DFT results

* hexagonal Co6ZrGe4Si2 (space group P-6m2, No. 187): PET-OMat-S (machine-learned potential) (remark: without LO-TO splitting) highest phonon wavenumber at q = 0 (without LO–TO splitting) 393 1/cm
* trigonal Zr2SnTe3Se3 (space group P3m1, No. 156): r2SCAN-L computed Eg 0.00 eV
* tetragonal AlIrTiCa (space group P4/nmm, No. 129), (110) in-plane biaxial strain of -1%: PBEsol (remark: doubtful: the average over energy may be far from the value at the Fermi level itself, and can even change the other way) DOS near EF (about ±0.2 eV) 0.332 states/eV per atom
* orthorhombic Ni7Co3 (space group Amm2, No. 38), uniaxially strained by +1% along [100]: rMS-RPBEl DOS near EF (about ±0.2 eV) 0.892 states/eV per atom, spin polarization around the Fermi energy -67.02 %, maximum atom-resolved spin moment 1.871 μ_B
* Ge3SSe5 (space group P31m), on the lattice of Pt3SSe5: r2SCAN+D3(BJ) computed Eg 0.00 eV
* tetragonal Fe4MoV5 (space group P4/mmm, No. 123): PET-OMat-S (machine-learned potential) (remark: without LO-TO splitting) highest phonon wavenumber at q = 0 (without LO–TO splitting) 323 1/cm
* Cu2InGaS4 (space group I-42m), at 1.5 GPa: HSE06 length of lattice vector a 5.408 Å, length of lattice vector c 10.81 Å, mass density 4.620 g/cm^3, average distance from each atom to its closest neighbor 2.315 Å, minimum first-shell coordination distance d_min of Cu 2.311 Å, longest Cu–neighbour distance in the first coordination sphere 2.311 Å
* Cs3NaSe4 (space group Immm): HSE06 computed Eg 1.55 eV
* monoclinic Ni3TiSi2 (space group C2/m, No. 12): PBEsol formation energy per atom -0.68 eV atom⁻¹
* hexagonal Ag3Ni (space group P63/mmc, No. 194): r2SCAN DOS near EF (about ±0.2 eV) 0.473 states/eV per atom
* tetragonal FeCuSb (space group P4/nmm, No. 129): LDA+SOC DOS near EF (about ±0.2 eV) 0.854 states/eV per atom, maximum atom-resolved spin moment 1.956 μ_B, largest orbital moment magnitude on any atom 0.076 μ_B [measured: ordered moment 1.5 μB (for Fe, neutron powder diffraction)]
* kyanite (Al2SiO5), uniaxially strained by +1.5% along [010]: r2SCAN V/N 9.2 Å³/atom [measured: unstrained Al2SiO5 (P-1): volume 9.19 Å³/atom (diffraction)]